DFT results

## Ta2VC3 (I4/mmm)
GGA-PBE results
remark: doubtful: it includes the strain energy of another functional's geometry
ΔEf: -0.6 eV/atom

## monoclinic ordered W0.5Mo0.5Se2 (Pm, monoclinic), 2D form, 1-layer-thick film
r2SCAN+rVV10 results
remark: doubtful: it includes the strain energy of another functional's geometry
ΔEf: -0.6 eV/atom

## tetragonal TaTe4 (P4/mcc, tetragonal)
optB88-vdW results
remark: doubtful: it includes the strain energy of another functional's geometry
ΔEf: -0.1 eV/atom

## orthorhombic Ga2AlAsNP (C2221, orthorhombic)
GGA-PBE results
ΔEf: -0.4 eV/atom

## Sb2GaAl2As5 (Cm)
GGA-PBEsol results
ΔEf: -0.1 eV/atom

## orthorhombic Hf2NbN3 (Immm, orthorhombic)
revPBE results
remark: doubtful: it includes the strain energy of another functional's geometry
ΔEf: -1.5 eV/atom

## B2 HfRu (Pm-3m, cubic)
PET-OMAD-S (machine-learned potential) results
ΔEf: -0.8 eV/atom
experimental value: formation enthalpy = -183.6 kJ/mol (calorimetry)

## orthorhombic YAl3N4 (Cmmm, orthorhombic)
vdW-DF-cx results
ΔEf: -1.5 eV/atom

## tetragonal AlSiGeTaO8 (I-4m2, tetragonal)
GGA-PBE results
remark: doubtful: it includes the strain energy of another functional's geometry
ΔEf: -2.4 eV/atom

## tetragonal TaVRu2 (P4/mmm, tetragonal)
r²SCAN results
ΔEf: -0.3 eV/atom

## In5GaAs5P (Pm)
DFT-LDA results
ΔEf: -0.2 eV/atom

## NiAs-type CrSb (P63/mmc)
GGA-PBE results
ΔEf: 0.1 eV/atom
experimental value: formation enthalpy = -5.999 kJ/mol (powder, 298 K, high-temperature direct synthesis calorimetry)

## tetragonal TlS (I4/mcm, tetragonal)
GGA-PBEsol results
ΔEf: -0.2 eV/atom
experimental value: formation enthalpy = -52.72 kJ/mol (298 K)

## hexagonal Be3LaYAs4 (P-6m2, hexagonal)
MACE-MPA-0 (machine-learned potential) results
ΔEf: -0.6 eV/atom

## hexagonal ThCu2 (P6/mmm, hexagonal)
optB86b-vdW results
remark: doubtful: it includes the strain energy of another functional's geometry
ΔEf: -0.2 eV/atom

## orthorhombic TiOBr (Pmmn, orthorhombic), 2D form, 1-layer-thick film
DFT-LDA results
remark: doubtful: it includes the strain energy of another functional's geometry
ΔEf: -2.5 eV/atom